Computed values

Experimentally, unstrained MgTiO3 (geikielite, R-3) has a band gap of 3.7 eV.
Q: What does hybrid DFT (HSE06) give for ilmenite MgTiO3 (ε_[1-100] = -1.2%, uniaxial)?
A: The calculated band gap is 5.32 eV.

Q: What does hybrid DFT (HSE06) give for KMgCuSe2 in P2/c (at 4 GPa)?
A: The calculated band gap is 2.99 eV.

Q: What does rev-vdW-DF2 give for silver tin antimonide (AgSn2Sb) in #160?
A: The calculated band gap is 0.00 eV.

Q: What does PBEsol0 give for AlVO4 in Cmcm?
A: The calculated band gap is 5.41 eV.

Task: estimate the HISS result for Sc4Ag4AlIn3 in Imm2.
Answer: calculated band gap 0.00 eV

Q: What does DFT (r2SCAN) give for intermetallic NbZn2Ga in #123 (ε_[100] = -2.25%, uniaxial)?
A: The calculated band gap is 0.00 eV.

Experimentally, CaO (Fm-3m) has a band gap of 6.9 eV (direct, from optical data).
Task: estimate the hybrid DFT (HSE06) result for calcium oxide (CaO) in #194.
Answer: calculated band gap 4.48 eV

Experiment gives unstrained HfSe2 (P-3m1) a band gap of 1.1 eV.
Q: What does r²SCAN+rVV10 give for hafnium selenide (HfSe2) in #166 (ε_biax = -1.5% in the (0001) plane)?
A: The calculated band gap is 0.50 eV.